First-principles data

According to HSE06@PBE, monoclinic Cd2ZnTe3 in No. 8 (+0.5% [001] uniaxial strain) has a computed minimum direct band gap of 1.297 eV.
According to MACE-MPA-0 (machine-learned potential), trigonal In2GaAlN4 in No. 156 (biaxially strained by -0.8% in the (0001) plane) has a ΔE vs. the undeformed cell of 1.438 meV atom⁻¹ and an average in-plane normal stress (+ tensile, − compressive) of -2.142 GPa.
At the DFT-LDA level, monoclinic VPtSe4 in No. 10 (remark: doubtful: it includes the strain energy of another functional's geometry) shows a heat of formation of -0.44 eV/atom.
According to PET-OMat-S (machine-learned potential), Heusler TiFe2Sn in Fm-3m (-1.6% biaxial strain in the (001) plane) has a V/N of 13.5 A^3/atom. As measured, unstrained TiFe2Sn (Fm-3m) has a volume of 14.01 Å³/atom (diffraction).
At the GGA-PBEsol level, Sn2GeSi3N8 in Pm (+2.25% biaxial strain in the (001) plane) shows a maximum first-shell bond length around germanium of 1.836 Å.
According to PBE+D3(BJ), trigonal Mo4SSe5Te2 in No. 156 (biaxially strained by +0.8% in the (0001) plane) has an ε_⊥ (normal to the (0001) plane) of -0.313 %.
According to GGA-PBEsol, trigonal SrMg2CO in No. 156 (biaxially strained by -1.6% in the (10-10) plane) has a ΔE vs. the undeformed cell of 3.678 meV atom⁻¹ and an average in-plane normal stress (+ tensile, − compressive) of -2.398 GPa.
At the GGA-PBE level, SnGeSc4Te8 in C222 (+1% biaxial strain in the (001) plane) shows a maximum first-shell bond length around germanium of 3.068 Å and an ε_⊥ (normal to the (001) plane) of -0.708 %.
According to GGA-PBE, cubic perovskite KMgF3 in Pm-3m (+3.6% biaxial strain in the (001) plane, other dimensions held) has a minimum optical phonon frequency ω_min at the Γ point (imaginary modes negative) of 115.3 cm⁻¹, a mean electronic dielectric constant ε_∞ of 2.021, a mean long-wavelength refractive index of 1.422 and a birefringence n_∥ − n_⊥ relative to the optic axis of -0.004. Experimentally, unstrained KMgF3 (Pm-3m) has an electronic permittivity of 1.85 (single crystal, infrared reflectivity at room temperature) and a refractive index of 1.392 (at 589 nm).
At the GGA-PBE level, double perovskite Ba2LiOsO6 shows a V/N of 13.8 A^3/atom. Experimentally, it has a volume of 13.31 Å³/atom (diffraction).
At the PBE+D3(BJ) level, hexagonal Hg6PAs in No. 187 (at 0.5 GPa) shows a V/N of 22.0 A^3/atom.
At the GGA-PBE level, hexagonal zinc(II) sulfide in No. 194 shows a V/N of 16.8 A^3/atom. Experiment gives ZnS (P63mc) a volume of 19.81 Å³/atom (diffraction).
According to CHGNet 0.3.0 (machine-learned potential), InGa4P5 in R3m (at 1.5 GPa) has a V/N of 21.3 A^3/atom.
According to GGA-PBE, rhombohedral CdSiN2 in No. 160 has a heat of formation of -0.07 eV/atom.
At the SevenNet-l3i5 (machine-learned potential) level, Sr2ZrHfO6 in P4mm shows a minimum optical phonon frequency ω_min at the Γ point (imaginary modes negative) of 43.70 cm⁻¹.
At the GFN1-xTB (tight binding) level, tetragonal Si5C3Ge2 in No. 119 (biaxially strained by -0.8% in the (001) plane) shows a N(E) within ~0.2 eV of E_F of 0.046 states/eV per atom and an average in-plane normal stress (+ tensile, − compressive) of -1.925 GPa.
According to WC, orthorhombic TiGeO4 in No. 47 (uniaxially strained by +2% along [100], zero transverse strain) has a CBM effective mass of 0.39 m0.
According to GGA-PBEsol, trigonal Re2SSeTe2 in No. 156 (lattice fixed to that of W2SSeTe2) has a net spin moment of 0.00 μB per atom.
At the GFN1-xTB (tight binding) level, rhombohedral In4P2AsSb in No. 160 shows a V/N of 28.6 A^3/atom.
According to GGA-PBE, monoclinic PtPd2NiSi4 in No. 6 (biaxially strained by -2.4% in the (001) plane) has a maximum first-shell bond length around silicon of 2.800 Å and an ε_⊥ (normal to the (001) plane) of 2.518 %.
At the PET-MAD-S 1.6 (machine-learned potential) level, cubic platinum monosilicide in No. 225 shows an energy per atom referenced to the Pnma structure of 379.2 meV atom⁻¹.
According to r²SCAN, tetragonal YTi2NbO8 in No. 82 (remark: doubtful: it includes the strain energy of another functional's geometry) has a heat of formation of -3.28 eV/atom.
According to GGA-PBE, orthorhombic BaSnZr2O6 in No. 25 ((010) biaxial strain, ε_∥ = -3.6%, ε_⊥ = 0) (remark: doubtful) has a hole eff. mass (directional harmonic avg.) of 1.575 m0 and a ΔE vs. the undeformed cell of 39.80 meV atom⁻¹.
At the GGA-PBE level, tetragonal CaMn4Al8 in No. 139 shows a net spin moment of 0.00 μB per atom.
According to GGA-PBE, Ta2Ru3Co3 in Pmmm has a V/N of 13.5 A^3/atom.
At the GGA-PBEsol level, Li6NbAsO8 in P2 shows a CBM effective mass of 1.42 m0.
At the HSEsol level, cubic BaFeO3 in Pm-3m shows a computed VBM–CBM gap of 0.00 eV.
According to PET-MAD-S 1.6+D3(BJ) (machine-learned potential), Hf8O13 in R-3 (+1.6% biaxial strain in the (10-10) plane, other dimensions held) has a ΔE vs. the undeformed cell of 8.404 meV atom⁻¹ and an average in-plane normal stress (+ tensile, − compressive) of 5.791 GPa.
According to r²SCAN, tetragonal ScMn5Sn2C2 in No. 139 has a N(E) within ~0.2 eV of E_F of 0.469 states/eV per atom, a degree of spin polarisation around E_F of -29.50 % and a highest spin magnetic moment among all atomic sites of 3.553 μ_B.
According to PET-OMat-S (machine-learned potential), VN in P-62m has a relative energy E_rel vs. the WC-type polymorph of 224.6 meV atom⁻¹.
At the GW (G0W0@PBE) level, tetragonal YAlN2 in No. 123 shows a computed VBM–CBM gap of 1.20 eV.
At the GGA-PBEsol level, tetragonal indium orthotantalate in No. 115 shows a hole eff. mass (directional harmonic avg.) of 1.512 m0.